Computed values

## TiTaW₂N₄ (#10), at 2.5 GPa
PBEsol results
cell volume per atom: 9.9 Å3/atom

## ordered Sc₀.₅In₀.₅N (#123)
LDA results
cell volume per atom: 11.7 Å3/atom

## In₂GaYN₄ (#6), at 6 GPa
optB88-vdW results
cell volume per atom: 14.9 Å3/atom

## SiGeO4 (Cmmm)
SevenNet-0 (machine-learned potential) results
cell volume per atom: 8.9 Å3/atom

## Fe₂Pt₃Ni₃ (#65), +1.5% uniaxial strain along [010]
EAM (force field) results
cell volume per atom: 12.2 Å3/atom

## InGaPAs (#1), P1 order with 58% unlike pairs
MACE-MPA-0 (machine-learned potential) results
cell volume per atom: 25.1 Å3/atom

## Cu₆GaPb (#25)
PBEsol results
cell volume per atom: 13.5 Å3/atom

## HfTa₂Nb₂C₅ (#44), +2% biaxial strain in the (001) plane
PET-OMAD-S (machine-learned potential) results
cell volume per atom: 11.5 Å3/atom

## La₂ScAlO₆ (#225)
SevenNet-l3i5 (machine-learned potential) results
cell volume per atom: 12.2 Å3/atom

## Pd2Ge (P63/mmc)
PBE results
cell volume per atom: 15.3 Å3/atom

## BaSrHfSnO₆ (#47), -1.6% uniaxial strain along [010]
PBE results
cell volume per atom: 14.3 Å3/atom

## Pt4Bi7Sb (R3), +1.6% biaxial strain in the (0001) plane
PBEsol results
cell volume per atom: 25.3 Å3/atom

## Pb2ZrTiO6 (Pmm2), +0.5% biaxial strain in the (001) plane
SCAN results
cell volume per atom: 13.8 Å3/atom

## B8 magnesium telluride
LDA results
cell volume per atom: 25.6 Å3/atom
experiment: MgTe (P63mc): volume 32.42 Å³/atom (diffraction)

## SrIn₂Ag (#123), -1.5% uniaxial strain along [100]
PBEsol results
cell volume per atom: 24.5 Å3/atom

## Ru2CrAg2 (I4/mmm), at 7.5 GPa
CHGNet 0.3.0 (machine-learned potential) results
cell volume per atom: 15.1 Å3/atom

## CsCl-type ruthenium aluminide, +2.4% biaxial strain in the (001) plane
revTPSS results
cell volume per atom: 13.6 Å3/atom
experiment: unstrained RuAl (Pm-3m): volume 13.39 Å³/atom (diffraction)

## rock-salt cesium fluoride (#225)
LDA results
cell volume per atom: 24.5 Å3/atom
experiment: volume 27.11 Å³/atom (diffraction)

## Fe₂CoPd₂Ni (#38), +3% uniaxial strain along [010]
EAM (force field) results
cell volume per atom: 12.7 Å3/atom

## Ga2B2N3P (Cm)
PBE results
cell volume per atom: 10.4 Å3/atom

## delta′-dititanium nitride, -0.8% biaxial strain in the (001) plane
GFN1-xTB (tight binding) results
cell volume per atom: 12.2 Å3/atom
experiment: unstrained Ti2N (I41/amd): volume 12.58 Å³/atom (diffraction)

## HfZrTi₂N₄ (#65), +1.5% biaxial strain in the (001) plane
PET-OMAD-S (machine-learned potential) results
cell volume per atom: 10.8 Å3/atom

## MgNiO₂ (#166), -2.4% biaxial strain in the (0001) plane
MACE-MPA-0 (machine-learned potential) results
cell volume per atom: 9.4 Å3/atom

## SbAsV₂O₈ (#1)
LDA results
cell volume per atom: 11.2 Å3/atom

## W4Mo (C2/m), +2.4% biaxial strain in the (100) plane
PBE results
cell volume per atom: 16.4 Å3/atom

## YAl₂Si₂ (#164)
PBE results
cell volume per atom: 20.1 Å3/atom
experiment: volume 20.06 Å³/atom (diffraction)

## TaNbC2 (P4/mmm), +1.5% uniaxial strain along [110]
WC results
cell volume per atom: 11.2 Å3/atom

## MnSnO₄ (#65)
PBE results
cell volume per atom: 11.1 Å3/atom

## tetragonal WO3 (P4/ncc), at 8 GPa
r2SCAN results
cell volume per atom: 12.6 Å3/atom
experiment: WO3 (P4/ncc) at ambient pressure: volume 13.74 Å³/atom (diffraction)

## W₂IrPt (#25), +2% uniaxial strain along [010]
PBEsol results
cell volume per atom: 15.0 Å3/atom

## Sn₂GeSiO₈ (#10)
PBE results
cell volume per atom: 10.7 Å3/atom

## indium phosphide (InP), -3% biaxial strain in the (001) plane
GFN1-xTB (tight binding) results
cell volume per atom: 26.0 Å3/atom
experiment: unstrained InP (F-43m): volume 25.27 Å³/atom (diffraction)